compound & symmetry & system & functional & remark & average volume per atom [Å^3/atom] & expt. \\
\hline
α-PbO & P4/nmm & +3% uniaxial strain along [001] & rev-vdW-DF2 & - & 21 & unstrained PbO (P4/nmm): volume = 19.68 Å³/atom (77 K, diffraction) \\
TiAuZn4 & P6/mmm & - & r2SCAN+SOC & - & 15 & - \\
As$_2$CdK$_4$ & R$\bar{3}$m, No. 166 & at 2 GPa & PBEsol & - & 34 & As2CdK4 (R-3m) at ambient pressure: volume = 38.42 Å³/atom (diffraction) \\
Cu$_4$NiTa & F$\bar{4}$3m, No. 216 & - & MACE-MPA-0 (machine-learned potential) & - & 12 & - \\
tantalum monoxide & P4/nmm, No. 129 & uniaxial strain ε = -1.2% along [001] & optPBE-vdW & - & 12 & unstrained TaO (Fm-3m): volume = 10.50 Å³/atom (diffraction) \\
Al$_2$In$_2$P$_3$Sb & R3m, No. 160 & +1% (11$\bar{2}$0) biaxial strain & r2SCAN+SOC & - & 26 & - \\
AlBa$_2$MgZn & Cm, No. 8 & - & PET-OMat-S (machine-learned potential) & - & 33 & - \\
Hf$_2$Si$_2$TaZr & Fmm2, No. 42 & - & r2SCAN & - & 18 & - \\
vanadium mononitride & I4$_1$md, No. 109 & - & r2SCAN+rVV10 & - & 8 & VN (Fm-3m): volume = 8.79 Å³/atom (diffraction) \\
Mg$_2$MoSe$_8$W & C2, No. 5 & - & SCAN+rVV10 & - & 25 & - \\
GaN$_2$Sc & Amm2, No. 38 & - & PET-OMAD-S (machine-learned potential) & - & 10 & - \\
PbSe$_2$Sn & P4/mmm, No. 123 & -0.8% (001) biaxial strain & sX-LDA & - & 27 & - \\
Ag$_2$Ga$_2$LaSr & P$\bar{3}$m1, No. 164 & - & vdW-DF-C09 & doubtful: it relaxed to a cell whose proportions differ from the given one's by over 8% & 24 & - \\
Ba$_2$La$_4$OS$_7$ & R3m, No. 160 & - & PBEsol & - & 30 & - \\
wurtzite magnesium telluride & - & +3% (0001) biaxial strain & B1WC & - & 34 & unstrained MgTe (P63mc): volume = 33.00 Å³/atom (diffraction) \\
HgPbSe2 & P-4m2 & - & mBEEF & - & 35 & - \\